Simulation summary

When B1 indium(III) nitride (+1.5% uniaxial strain along [001]) is calculated with PBEsol, the density of states within about 0.2 eV of the Fermi energy is 0.026 states/eV per atom, the energy relative to the unstrained structure is 1.672 meV atom⁻¹ and the uniaxial stress (tension positive) is 2.925 GPa.

When B2 RuTi (Pm-3m, cubic) is calculated with PW91, the average volume per atom is 14.6 Å³ per atom. In experiments on RuTi (Pm-3m), the volume is 14.47 Å³/atom (diffraction).

When GeI3Tl (R3m, rhombohedral) (+0.8% uniaxial strain along [0001]) is calculated with r2SCAN, the electron effective mass is 0.35 m_e.

We ran PBEsol on Ge2PbSi (P3m1, trigonal) and found that its average volume per atom is 25.9 Å³ per atom.

We ran PBE0@PBE on cubic cadmium(II) fluoride (on the lattice of CaF2) and found that its calculated direct gap Eg,dir is 6.401 eV. In the lab, unstrained CdF2 (Fm-3m) shows a smallest direct gap of 8.4 eV.

We ran PET-OMat-S (machine-learned potential) on Hf2N3V (I4/mmm, tetragonal) and found that its ΔEf is -1.55 eV per atom.

When delta3-molybdenum mononitride (+2.25% uniaxial strain along [0001]) is calculated with PBE (remark: doubtful), the energy relative to the unstrained structure is 9.055 meV atom⁻¹.

We ran WC on CNTiV (P4/mmm, tetragonal) (on the lattice of TiNbCN) and found that its lowest zone-center optical phonon frequency (negative if imaginary) is 209.1 cm^-1.